Calculated properties

Crystal	Space group	System	Functional	Cell volume per atom [Å3/atom]	measured
orthorhombic Cd2Zn6SeS5Te2	Cmm2, No. 35	(001) biaxial strain, ε = +1%	Stillinger-Weber (force field)	23.9	-
triclinic GeCrO3	P-1, No. 2	-	PBE+U	10.9	-
cubic Mg-Ag-Al compound MgAg2Al	Fm-3m, No. 225	-	DFT (PBE)	17.3	-
tetragonal Co-Pt-Al compound CoPtAl2	P4/mmm, No. 123	at p = 6 GPa	DFT (PBE)	12.8	-
trigonal lead tin selenide (Pb2SnSe3)	P-3m1, No. 164	-	DFT (PBE)	29.3	-
orthorhombic lead tin oxide (PbSnO2)	Pma2, No. 28	-	rev-vdW-DF2	18.8	-
orthorhombic Ta-Co-Ga compound Ta3Co2Ga6	Pmmn, No. 59	-	DFT (PBE)	14.9	-
cubic indium telluride (InTe)	Fm-3m, No. 225	at p = 2 GPa	DFT-LDA	27.5	InTe (Fm-3m) at ambient pressure: volume = 29.22 Å³/atom (diffraction)
Cu3Au-type Pt3Pb	-	-	DFT (PBEsol)	16.8	volume = 16.71 Å³/atom (diffraction)
IrRhCu6	P-6m2	+2.4% biaxial strain in the (0001) plane	PET-OMat-S (machine-learned potential)	12.9	-
monoclinic tungsten molybdenum sulfide (WMoS4)	C2/m, No. 12	at p = 1.5 GPa	PBE+D3(BJ)	16.9	-
LuTaO4	P-4m2	-	MACE-MPA-0 (machine-learned potential)	11.2	LuTaO4 (P2/c): volume = 11.92 Å³/atom (diffraction)